Simulation summary

PdAg₂ (#139), (001) face, film thickness 5.9 Å; r²SCAN; average nearest-neighbor distance 2.793 Å; slab thickness between the outermost nuclei 3.830 Å; min. internuclear distance 2.793 Å
PbClI (#129), (100) face, film thickness 11.8 Å; r²SCAN+rVV10; VBM depth below vacuum 6.74 eV
Sc₄InAlN₆ (#25), Sn_In center, 1 out of 4; HSE06; theoretical maximum gap around the Fermi energy 1.601 eV; theoretical HOMO-LUMO gap 0.000 eV
Sc₅AsTe₅ (#12), (100) face, film thickness 18.1 Å; r²SCAN; theoretical bandgap 0.00 eV
BaAg3Sb2 (C2/m), (110) surface, 13.2 Å film; HSE06; electron work function 3.51 eV
Y₂SiS (#141); PET-OMAD-S (machine-learned potential); compression modulus 77 GPa
4H-Ag, As_Ag center (site 2 of 2), 1 out of 36; r²SCAN; DOS near EF (about ±0.4 eV) 0.269 states/eV per atom
Zr3RhGa5 (P31m), neutral Rh interstitial, 27-atom cell, from the pure elements; PBEsol; ΔEf 2.36 eV
SrZn₂In (#160), (112̄0) face, film thickness 8.8 Å; PBEsol (remark: doubtful); DOS near EF (about ±0.2 eV) 0.584 states/eV per atom
Sc₈C₃Se₄O (#166), Vac_Sc⁰ center (next to 3 C), 32-atom host supercell; optB88-vdW; DOS near EF (about ±0.4 eV) 0.212 states/eV per atom
MgNbPd₆ (#123), Mg_Nb⁰ center, 32-atom host supercell; r²SCAN+SOC; DOS near EF (about ±0.4 eV) 0.655 states/eV per atom
MoSSe (#51), S_Se⁰ center, 24-atom host supercell; HSE06+D3(BJ); theoretical maximum gap around the Fermi energy 1.311 eV; theoretical HOMO-LUMO gap 1.311 eV [experimental value: MoSSe (P3m1): band gap 1.96 eV (film, 1 layer, 13 K, scanning tunnelling spectroscopy)]
CdAlCl₄ (#2), nanosheet, 1 monolayer; LDA; theoretical direct band gap 3.184 eV
Zr₂TiCu (#123), (110) face, film thickness 10.8 Å; r²SCAN (remark: doubtful); DOS near EF (about ±0.2 eV) 1.220 states/eV per atom
CoPt₂Ni₃ (#164); EAM (force field); frequency of the lowest Γ-point optical mode (negative values denote imaginary frequencies) 44.37 cm^-1
Li₂S (#62), Vac_Li⁰ center (4-fold site), lithium-rich, 48 atoms/cell; optPBE-vdW (remark: doubtful: it includes the strain energy of another functional's geometry); ΔEf 3.07 eV
Hf₃Mn₂Pd (#123), (101) face, film thickness 9.0 Å; HSE06 (remark: doubtful: it includes the strain energy of another functional's geometry); surface energy 1.34 J m-2
Co₂PdNi₆ (#12), (001) face, film thickness 14.2 Å; PBEsol; theoretical bandgap 0.00 eV
HfTiRh₂Si₂ (#31); PBEsol; volume 14.8 A^3/atom
VIr8Ni2 (P-1); r²SCAN; cell parameter a 3.782 Å; lattice constant b 6.000 Å; c 7.050 Å
CuAgGaAlTe₄ (#5); HSE06; volume 29.2 A^3/atom
WMo₄S₈Se₂ (#8), Br_S center (site 4 of 8), 1 out of 24; rVV10 (remark: doubtful: it relaxed to a cell whose proportions differ from the given one's by over 8%); total spin magnetic moment of the cell 0.520 Bohr magnetons; maximum local spin moment 0.123 Bohr magnetons
RhIn₂ (#140), In_Rh⁰ center, 24-atom host supercell; HSE06; DOS near EF (about ±0.4 eV) 0.374 states/eV per atom
In₇GaSe₅S₃, Sn_In center (site 1 of 7) in a sheet, 1 out of 14; r²SCAN; substitutional energy 1.60 eV
Rb2O4ICl (C2/m); HSE06; excess enthalpy over a mechanical mixture of Cmcm RbO₂Cl and Cmcm RbO₂I 15.69 meV per atom
BaPd₂Al₉ (#191), Vac_Pd⁰ center, 24-atom host supercell; TM; DOS near EF (about ±0.4 eV) 0.343 states/eV per atom
Pt₇Cu₄ (#2); r²SCAN; formation enthalpy -0.13 eV atom⁻¹
Cd₇ZnS₈ (#38), Ga_Cd center (site 2 of 5), 1 out of 14; LDA (remark: doubtful: it includes the strain energy of another functional's geometry); substitutional energy 0.47 eV
SrPtGa₆ (#123), Vac_Pt⁰ center, 32-atom host supercell; PBEsol; DOS near EF (about ±0.4 eV) 0.302 states/eV per atom
stannite Cu₂CdSnS₄, Nb_Cd center, 1 out of 4; r²SCAN; substitutional energy 0.62 eV
Ti (R-3m), (11-20) surface, 7.2 Å film; HSE12s; DOS near EF (about ±0.2 eV) 0.573 states/eV per atom
Ir2Pt (I4/mmm), (100) surface, 9.6 Å film; r²SCAN; average nearest-neighbor distance 2.618 Å; slab thickness between the outermost nuclei 7.941 Å; min. internuclear distance 2.578 Å